Ba5Cd2Sb5F (Cmcm): theory against experiment

Volume
- calculated, r2SCAN+rVV10: 33.88 Å³/atom
- experiment: 33.53 Å³/atom (120 K, diffraction)